ordered Ge0.5Si0.5O2 in P-42_1m, No. 113 by r2SCAN -> lattice parameter along the a axis 4.295 Å, unit cell dimension c 5.561 Å, crystal density 5.332 g/cm³, average nearest-neighbour interatomic distance 1.790 Å, shortest interatomic distance 1.774 Å
ScRhGaAl4 in P4/mmm, No. 123, In_Al, 1 of 16 replaced by r2SCAN -> lattice parameter along the a axis 4.208 Å, unit cell dimension c 6.724 Å, average nearest-neighbor distance at the 11-coordinate dopant site 2.890 Å, volume change per atom 1.570 %
Ni4AgAl5 in P4/mmm by r2SCAN -> lattice parameter along the a axis 2.881 Å, unit cell dimension c 15.19 Å, crystal density 6.289 g/cm³, average nearest-neighbour interatomic distance 2.506 Å, shortest interatomic distance 2.461 Å
zinc-blende ZnTe, Rh_Zn, 1 of 16 replaced by r2SCAN -> lattice parameter along the a axis 6.111 Å, average nearest-neighbor distance at the 4-coordinate dopant site 2.642 Å, volume change per atom -0.091 %
ordered Mg0.5Cd0.5HfBi in Cmcm, No. 63 by r2SCAN (remark: doubtful: the k-mesh, or the interpolation on it, may be too coarse) -> lattice parameter along the a axis 6.291 Å, length of lattice vector b 14.88 Å
BaMgCuAs2 in I-4m2 by r2SCAN -> lattice parameter along the a axis 4.217 Å, unit cell dimension c 12.97 Å, crystal density 5.400 g/cm³, average nearest-neighbour interatomic distance 2.753 Å, shortest interatomic distance 2.575 Å
Sr2GeO4 in Ama2, No. 40, F_O (site 1 of 3), 1 of 24 replaced by PBEsol -> lattice parameter along the a axis 7.846 Å, length of lattice vector b 9.388 Å, unit cell dimension c 5.845 Å, volume change per atom 0.576 %
Hf5Te4 in I4/m, S substituting for Te, 1 in 12 by r2SCAN -> lattice parameter along the a axis 10.71 Å, unit cell dimension c 3.738 Å, average nearest-neighbor distance at the 6-coordinate dopant site 2.697 Å, volume change per atom -1.589 %
Pt2Ag in P2/m, No. 10 by PBEsol -> lattice parameter along the a axis 3.933 Å, length of lattice vector b 3.984 Å, unit cell dimension c 6.220 Å, crystal density 17.88 g/cm³, average nearest-neighbour interatomic distance 2.765 Å, avg. distance from Pt to its 12 NNs 2.793 Å
Ca2Zn2In in P4/mbm, No. 127, Ag_In, 1 of 6 replaced by r2SCAN -> lattice parameter along the a axis 7.617 Å, unit cell dimension c 4.162 Å, average nearest-neighbor distance at the 4-coordinate dopant site 3.004 Å, volume change per atom -0.620 %
Ca2RhAl in R3m by r2SCAN -> lattice parameter along the a axis 4.182 Å, unit cell dimension c 22.89 Å, crystal density 3.019 g/cm³, average nearest-neighbour interatomic distance 2.784 Å, shortest interatomic distance 2.414 Å
La4Te7 in Cmm2, No. 35, Br_Te (5-fold site), 1 of 21 replaced by r2SCAN -> lattice parameter along the a axis 9.057 Å, length of lattice vector b 9.057 Å, unit cell dimension c 9.142 Å, average nearest-neighbor distance at the 5-coordinate dopant site 3.373 Å, volume change per atom -0.214 %
Hf3NbN4 in R-3m, No. 166, Ta_Nb, 1 of 4 replaced by r2SCAN -> lattice parameter along the a axis 3.183 Å, unit cell dimension c 31.13 Å, average nearest-neighbor distance at the 6-coordinate dopant site 2.192 Å, volume change per atom -0.096 %
MgPtSn in P-62m, No. 189, Al_Pt (next to 3 Mg and 6 Sn), 1 of 9 replaced by r2SCAN -> lattice parameter along the a axis 7.449 Å, unit cell dimension c 3.624 Å, average nearest-neighbor distance at the 9-coordinate dopant site 2.846 Å, volume change per atom 1.256 %
InB5N4As2 in Cm, No. 8 by r2SCAN -> lattice parameter along the a axis 9.994 Å, length of lattice vector b 3.012 Å, unit cell dimension c 8.760 Å
MnP-type ZrTe by r2SCAN -> lattice parameter along the a axis 7.436 Å, length of lattice vector b 3.811 Å, unit cell dimension c 6.995 Å, crystal density 7.333 g/cm³, average nearest-neighbour interatomic distance 2.884 Å, shortest interatomic distance 2.884 Å; vs measured: a = 7.391, b = 3.772, c = 6.943 Å (293 K, diffraction, on the paper's own axes)
AgAlSTe in I212121, Se substituting for Te, 1 in 8 by r2SCAN -> lattice parameter along the a axis 5.873 Å, length of lattice vector b 6.241 Å, unit cell dimension c 11.00 Å, average nearest-neighbor distance at the 4-coordinate dopant site 2.545 Å, volume change per atom -1.533 %
Sc3SiTe2 in C2/m, No. 12, Zn_Si, 1 of 6 replaced by r2SCAN -> lattice parameter along the a axis 7.030 Å, length of lattice vector b 12.17 Å, unit cell dimension c 7.122 Å, average nearest-neighbor distance at the 6-coordinate dopant site 2.719 Å, volume change per atom 0.081 %
ordered Ga0.8Al0.2P0.2Sb0.8 in Imm2, No. 44 by r2SCAN -> lattice parameter along the a axis 4.248 Å, length of lattice vector b 4.255 Å, unit cell dimension c 29.91 Å
M'-YTaO4, Se_O (4-fold site), doped with 12.5% selenium by HSE06 -> lattice parameter along the a axis 5.273 Å, length of lattice vector b 6.121 Å, unit cell dimension c 5.484 Å, mean separation between the doped site and its nearest neighbour (NN) 2.498 Å, volume change per atom 17.72 %
CrN in I4/mmm, No. 139, Ni_Cr, 1 of 16 replaced by r2SCAN -> lattice parameter along the a axis 2.936 Å, unit cell dimension c 4.133 Å, average nearest-neighbor distance at the 6-coordinate dopant site 2.090 Å, volume change per atom -0.443 %
Ba2Ga3Si in P-6m2, No. 187, Al_Si, 1 of 4 replaced by r2SCAN -> lattice parameter along the a axis 4.352 Å, unit cell dimension c 10.33 Å, average nearest-neighbor distance at the 3-coordinate dopant site 2.521 Å, volume change per atom 1.419 %
BaCaZnBi2 in Cmc21, Sn substituting for Bi (8-fold site), 1 in 12 by r2SCAN -> lattice parameter along the a axis 4.747 Å, length of lattice vector b 18.63 Å, unit cell dimension c 7.519 Å, average nearest-neighbor distance at the 8-coordinate dopant site 3.176 Å, volume change per atom -0.414 %
Pt2S3 in R-3m, No. 166 by r²SCAN+rVV10 -> lattice parameter along the a axis 3.575 Å, unit cell dimension c 48.73 Å